Simulation summary

compound  space group  method  remark  B<sub>0</sub> [GPa]  experiment
Hg3SSe2  I-4m2  DFT (PBEsol)  -  54  -
C2 Ge2 Nb1 Si3  P3m1, trigonal  PET-MAD-S 1.6 (machine-learned potential)  -  119  -
Co5 Cu3  P-6m2, hexagonal  PET-OMat-S (machine-learned potential)  -  167  -
bcc Fe  -  DFT (PBE)  -  194  bulk modulus = 172 GPa (bcc)
zinc-blende GaP  F-43m  DFT-LDA  -  90  bulk modulus = 88.7 GPa (zincblende)
galena (PbS)  Fm-3m  DFT (PBEsol)  -  60  bulk modulus = 59.3 GPa (galena, single crystal, 298 K, from single-crystal elastic constants)
Ca2 F6 Sr1  I4/mmm, tetragonal  DFT (PBE)  -  73  -
B2 W<sub>0.5</sub>Mo<sub>0.5</sub>  -  MACE-MPA-0 (machine-learned potential)  -  343  -
Ge7Sn  Pmn21  r2SCAN meta-GGA  -  64  -
Al1 Cu1 O8 W2  C2/c, monoclinic  PET-OMat-S (machine-learned potential)  -  155  -
zinc-blende Si<sub>0.5</sub>Ge<sub>0.5</sub>  -  PET-OMat-S (machine-learned potential)  -  72  -
N5 Ta2 W3  P-6m2, hexagonal  PET-OMat-S (machine-learned potential)  -  341  -
Cu1 Li1 O1  Cmme, orthorhombic  MACE-MPA-0 (machine-learned potential)  -  71  -
Ag1 In1 La6  P-6m2, hexagonal  DFT (PBEsol)  -  42  -
Au2 Cu2 Sb1 Sn1  I4mm, tetragonal  PET-OMat-S (machine-learned potential)  -  89  -
Al1 Ga2 N1 P2  Imm2, orthorhombic  SevenNet-0 (machine-learned potential)  -  83  -
SrSi2-type BaSi<sub>2</sub>  -  PET-OMAD-S (machine-learned potential)  -  51  BaSi2 (Pnma): bulk modulus = 27.9 GPa
Li1 Sb1 Se1 Te1  P3m1, trigonal  SevenNet-l3i5 (machine-learned potential)  -  27  -
Ge4 Ni2 Pd1 Pt1  Pm, monoclinic  SevenNet-l3i5 (machine-learned potential)  -  140  -
TaCrH  Amm2  MACE-MPA-0 (machine-learned potential)  -  201  -
CdZnIn4O8  F-43m  MACE-MPA-0+D3(BJ) (machine-learned potential)  -  137  -
Au1 O2  Cmcm, orthorhombic  PBE+D3(BJ)  -  37  -
Na3F2Cl  C2/c  PET-MAD-S 1.6 (machine-learned potential)  -  24  -
Ba2 O6 Ru1 Zr1  Fm-3m, cubic  MACE-MPA-0 (machine-learned potential)  -  162  -
C3 Nb2 Ta1  Cmmm, orthorhombic  MACE-MPA-0 (machine-learned potential)  -  352  -
Mg1 Mn1 Te2  R3m, rhombohedral  PET-OMat-S (machine-learned potential)  not the ground state  37  -
N1 Nb1  I4<sub>1</sub>md, tetragonal  DFT (PBEsol)  -  339  N1 Nb1 (hexagonal epsilon-N1 Nb1, P63/mmc): bulk modulus = 373.3 GPa (ceramic, 300 K, ultrasonic interferometry)
BeZnSeTe  P3m1  PET-MAD-S 1.6 (machine-learned potential)  -  56  -
In1 O3 Ti1  R3c, rhombohedral  PET-OMat-S (machine-learned potential)  -  118  -
C1 Ge9  Cm, monoclinic  PET-MAD-S 1.6 (machine-learned potential)  -  75  -
Cd1 Hg2 S3  P3m1, trigonal  Stillinger-Weber (force field)  -  66  -
Mo2 Nb1 W1  Fm-3m, cubic  DFT (PBEsol)  -  270  -